First-principles data

Task: estimate the SevenNet-0+D3(BJ) (machine-learned potential) result for ordered Ti0.5Zr0.5O2 in R-3m.
Answer: formation energy -3.15 eV per atom
Experiment gives ZrTiO4 (Pbcn) a formation enthalpy of -2024.1 kJ/mol (298 K).

Q: What does PBEsol give for Pt4GeSi3 in Pm?
A: The formation energy is -0.67 eV per atom.

Task: estimate the PBE result for Na2MgMn3O8 in R-3m.
Answer: formation energy -1.87 eV per atom

Task: estimate the r²SCAN result for ordered GaTe0.25Se0.25S0.5 in Fmm2.
Answer: formation energy -0.43 eV per atom

Task: estimate the PBE result for Na3Mn4Ge4 in I-43m.
Answer: formation energy 0.00 eV per atom

Q: What does optB88-vdW give for TaNb2AsO10 in Amm2 (remark: doubtful: it includes the strain energy of another functional's geometry)?
A: The formation energy is -2.36 eV per atom.

Q: What does MACE-MPA-0 (machine-learned potential) give for CdPbSeTe in P3m1?
A: The formation energy is -0.41 eV per atom.

Q: What does r²SCAN give for Pb2ZrNbO6 in Pmm2?
A: The formation energy is -2.42 eV per atom.

Q: What does PBE give for InGa2P2Sb in P3m1?
A: The formation energy is -0.17 eV per atom.

Task: estimate the PBE result for SrV12Mn16 in I-42m.
Answer: formation energy 0.10 eV per atom

Q: What does BLYP give for GeBi3SbS7 in P3m1 (remark: doubtful: it includes the strain energy of another functional's geometry)?
A: The formation energy is -0.24 eV per atom.

Q: What does PBE give for zircon-type LuPO4 in I41/amd (remark: doubtful: it includes the strain energy of another functional's geometry)?
A: The formation energy is -2.91 eV per atom.
As measured, it has a formation enthalpy of -1956 kJ/mol (powder, 298.15 K, oxide-melt solution calorimetry).

Q: What does PET-MAD-S 1.6 (machine-learned potential) give for ordered Ga0.25Al0.75As in Amm2?
A: The formation energy is -0.57 eV per atom.

Task: estimate the LDA result for monoclinic ZrO2 in P21/c (remark: doubtful: it includes the strain energy of another functional's geometry).
Answer: formation energy -3.95 eV per atom
When it is measured, the formation enthalpy is -1097.5 kJ/mol (α, 298 K).

Q: What does PBE give for Co2PF in R-3m (remark: doubtful: it includes the strain energy of another functional's geometry)?
A: The formation energy is -0.54 eV per atom.

Q: What does r2SCAN+rVV10 give for Al4C2Sn in R3m (remark: doubtful: it includes the strain energy of another functional's geometry)?
A: The formation energy is 0.05 eV per atom.

Task: estimate the PBE result for BeTe3 in P-421m.
Answer: formation energy 0.20 eV per atom

Task: estimate the SevenNet-0 (machine-learned potential) result for PbCaTi2O6 in P4/mmm.
Answer: formation energy -2.72 eV per atom

Task: estimate the r²SCAN result for ScIn2GaO6 in R3 (remark: doubtful: it includes the strain energy of another functional's geometry).
Answer: formation energy -2.35 eV per atom

Q: What does PET-MAD-S 1.6 (machine-learned potential) give for Li3ScF2Cl4 in I4/mmm?
A: The formation energy is -2.58 eV per atom.

Task: estimate the rev-vdW-DF2 result for VAsI in P-6m2.
Answer: formation energy -0.21 eV per atom

Q: What does PBE give for BiRuO3 in R3c?
A: The formation energy is -0.89 eV per atom.

Q: What does SCAN give for Ta3NbN4 in C2/m (remark: doubtful: it includes the strain energy of another functional's geometry)?
A: The formation energy is -1.19 eV per atom.

Q: What does r2SCAN+D4 give for CdMg4S3Se2 in R3m?
A: The formation energy is -1.44 eV per atom.

Task: estimate the LDA result for CdGe2SiTe5 in P3m1.
Answer: formation energy -0.05 eV per atom

Task: estimate the PET-OMAD-S (machine-learned potential) result for vacancy-ordered double perovskite Rb2SnBr6.
Answer: formation energy -1.34 eV per atom

Task: estimate the PBEsol result for ordered Ga0.5In0.5Sb in F-43m.
Answer: formation energy -0.07 eV per atom

Task: estimate the PBE result for ordered Zr0.5Hf0.5S2 in P4/mmm.
Answer: formation energy -1.32 eV per atom

Task: estimate the PET-OMAD-S (machine-learned potential) result for Cs2CuAlCl6 in P-3m1.
Answer: formation energy -1.58 eV per atom

Task: estimate the PBEsol result for LiLaW2S8 in I-4.
Answer: formation energy -0.79 eV per atom

Task: estimate the PET-OMat-S (machine-learned potential) result for HfIrSi in P-62m.
Answer: formation energy -1.06 eV per atom

Task: estimate the r²SCAN result for LiTiCo6C2 in P4/mmm (remark: doubtful).
Answer: formation energy -0.03 eV per atom